DFT results

| compound | symmetry | system | method | remark | result | observed |
|---|---|---|---|---|---|---|
| Sc₂GaAlO₆ | R3 | biaxial ε∥ = -3%, (0001) plane | MS2 | - | average electron effective mass 2.12 m_e | - |
| TiW₄ | R3̄m | - | PBE | - | lowest zone-centre optic mode frequency (negative when imaginary) 154.7 cm-1 | - |
| tetragonal copper(I) iodide | - | under uniaxial strain of -1% in the [110] direction | PBE+D3(BJ) | - | average volume per atom 25 A^3/atom | unstrained CuI (F-43m): volume = 27.74 Å³/atom (diffraction) |
| PbSi7C8 | P3m1 | - | PET-MAD-S 1.6 (machine-learned potential) | - | lowest zone-centre optic mode frequency (negative when imaginary) 61.22 cm-1 | - |
| MgZn3S4 | P3m1 | - | HSE06@PBE | - | theoretical energy band gap 3.5 eV | Zn0.75Mg0.25S (alloy, P63mc): band gap = 3.95 eV (film, 300 K, optical transmission) |
| WReO₆ | P4/mmm | at p = 9 GPa | PBE | - | a-axis lattice constant 3.769 Å; c 7.542 Å; density 7.223 g cm⁻³; average nearest-neighbour interatomic distance 1.878 Å; minimum first-shell distance around Re 1.866 Å; longest Re bond length in the first coordination shell 1.885 Å | - |
| GeSc₂Te₄ | I4̄m2 | - | LAK | doubtful: it includes the strain energy of another functional's geometry | E_f -0.7 eV per atom | - |
| NiAg | R3̄m | - | PBEsol | - | a-axis lattice constant 2.690 Å; c 12.96 Å; density 10.22 g cm⁻³; average nearest-neighbour interatomic distance 2.660 Å; minimum first-shell distance around Ni 2.660 Å; longest Ni bond length in the first coordination shell 2.690 Å | - |